As measured, NbO2 (P42/mnm) has a formation enthalpy of -797 kJ/mol (rutile type). As measured, NbO2 (I41/a) has a volume of 11.71 Å³/atom (diffraction). We ran RPBE on rutile NbO<sub>2</sub> (compare: structure) and found that its volume in RPBE is 12.19 Å³ per atom and its formation energy in RPBE is -2.327 eV per atom.
We ran RPBE on Bi<sub>3</sub>NF<sub>6</sub> in #57 (compare: mixture) and found that its volume in RPBE is 17.71 Å³ per atom and its formation energy in RPBE is -1.710 eV per atom.
In experiments on Ba2PbO4 (I4/mmm), the volume is 17.44 Å³/atom (diffraction). When Ruddlesden-Popper Ba<sub>2</sub>PbO<sub>4</sub> (compare: elements) is calculated with RPBE, the volume in RPBE is 18.92 Å³ per atom and the formation energy in RPBE is -1.811 eV per atom.
Measurements on AlF3 (R-3c) find a volume of 10.92 Å³/atom (diffraction) and a formation enthalpy of -1498.7 kJ/mol (298 K). We ran RPBE on AlF<sub>3</sub> in #65 (compare: structure) and found that its volume in RPBE is 13.41 Å³ per atom and its formation energy in RPBE is -3.368 eV per atom.
We ran RPBE on tetragonal MnCuAs (compare: mixture) and found that its volume in RPBE is 15.22 Å³ per atom, its formation energy in RPBE is -0.074 eV per atom and its largest moment on an atom in RPBE is 3.53 μB.
We ran RPBE on Sr2ZrTiO6 in I4/m (compare: mixture) and found that its volume in RPBE is 13.51 Å³ per atom and its formation energy in RPBE is -3.012 eV per atom.
When La3Au3Sb4 in I-43d (compare: mixture) is calculated with RPBE, the volume in RPBE is 27.58 Å³ per atom and the formation energy in RPBE is -0.946 eV per atom.
We ran RPBE on Ba3Er2O6 in R-3c (compare: mixture) (remark: 4f levels left out) and found that its volume in RPBE is 18.72 Å³ per atom and its formation energy in RPBE is -2.842 eV per atom.